Calculations on siliceous ferrierite (silica) (Immm, orthorhombic) with DD-r2SCANH yield a theoretical band gap of 11.15 eV. In the lab, SiO2 (P3221) shows an optical gap of 8.5 eV (the onset of absorption, not the exciton's peak, at 80 K, by optical absorption, on a single crystal).